{"compound": "PtHg", "space_group": "C2/m", "method": "r²SCAN", "volume [Å³ per atom]": 19.6, "experiment": "PtHg (P4/mmm): volume 16.88 Å³/atom (diffraction)"}
{"compound": "BeAs2O6", "space_group": "C2, #5", "method": "the RPA on formation and cohesion (on r²SCAN's orbitals)", "RPA-calculated E_form [eV atom⁻¹]": -1.75, "atomisation energy per atom within the random phase approximation (RPA) [eV atom⁻¹]": 4.37}
{"compound": "Zn4Ge5As6Te", "space_group": "F-43m, #216", "method": "HSE06 with spin-orbit coupling", "HSE06+SOC band gap [eV]": 0.00, "signed inversion gap at the HSE06 level (positive if normal, negative if inverted) [eV]": -0.25}
{"compound": "VTaC2", "space_group": "R-3m, #166", "method": "r²SCAN", "volume [Å³ per atom]": 10.1}